Computed values

- Ag3SO4F (P-43m, no. 215): PBEsol bulk modulus 76 GPa
- CsAlS2 (C2/c, no. 15): PBEsol bulk modulus 17 GPa
- V2Cu3Pd3 (Fmmm, no. 69): MACE-MPA-0 (machine-learned potential) bulk modulus 152 GPa
- Li2ZnGeS4 (Aem2): SevenNet-l3i5+D3(BJ) (machine-learned potential) bulk modulus 49 GPa
- Li2S (P6_3/mmc, no. 194): PET-OMat-S (machine-learned potential) bulk modulus 39 GPa [measured: Li2S (Fm-3m): bulk modulus = 52 GPa]
- Ta8Ru3Zn (P4/mmm, no. 123), at the lattice parameters of Zr8Ru3Zn: MACE-MPA-0 (machine-learned potential) bulk modulus 19 GPa
- Co8Pt (I4/mmm, no. 139): r2SCAN bulk modulus 202 GPa
- CdHg4S2Se3 (Imm2, no. 44): PET-OMAD-S (machine-learned potential) bulk modulus 53 GPa
- Na2PdBr6 (R-3, no. 148): LDA bulk modulus 29 GPa
- Li2PdAl (F-43m): PET-OMat-S (machine-learned potential) bulk modulus 66 GPa
- hexagonal-diamond Ge (P6_3/mmc, no. 194): CHGNet 0.3.0 (machine-learned potential) bulk modulus 52 GPa [measured: Ge (diamond cubic, Fd-3m): bulk modulus = 77 GPa]
- VAu6Zn (P4/mmm, no. 123): MACE-MPA-0 (machine-learned potential) bulk modulus 119 GPa
- MgTlO6Br (P312, no. 149): SevenNet-0 (machine-learned potential) bulk modulus 107 GPa
- LaRuSnSi (P2_1/m, no. 11): PBEsol bulk modulus 110 GPa
- SrPd3B (Imma): r2SCAN bulk modulus 94 GPa
- Al3P2As (Immm): GFN1-xTB (tight binding) bulk modulus 88 GPa